First-principles data

compound, symmetry, functional, remark, highest phonon wavenumber at q = 0 (without LO–TO splitting) [cm^-1], measured
zircon-type TmPO4, -, RPBE, without LO-TO splitting, 999, "highest zone-centre phonon = 1061 cm⁻¹ (295 K, micro-Raman)"
CsCl-type TlBr, Pm-3m, revTPSS, without LO-TO splitting, 45, zone-centre TO phonon = 43 cm⁻¹ (table mostly at 300 K)
3C-GaP, -, SCAN, without LO-TO splitting, 360, "highest zone-centre phonon = 366 cm⁻¹ (300 K, infrared reflectivity)"
chalcopyrite InCuS2, -, BEEF-vdW, without LO-TO splitting, 295, highest zone-centre phonon = 328 cm⁻¹ (infrared spectroscopy)
B3 AlAs, -, SCAN, without LO-TO splitting, 361, "highest zone-centre phonon = 363 cm⁻¹ (zinc blende, Raman)"
hexagonal GaN, -, AM05, without LO-TO splitting, 678, "highest zone-centre phonon = 692 cm⁻¹ (300 K, inelastic x-ray scattering)"
portlandite CaO2H2, -, vdW-DF2, without LO-TO splitting, 3622, "highest zone-centre phonon = 3645 cm⁻¹ (brucite type, powder, infrared spectroscopy)"
perovskite KCoF3, Pm-3m, PBE0, without LO-TO splitting, 414, highest zone-centre phonon = 422.9 cm⁻¹ (infrared reflectivity fit)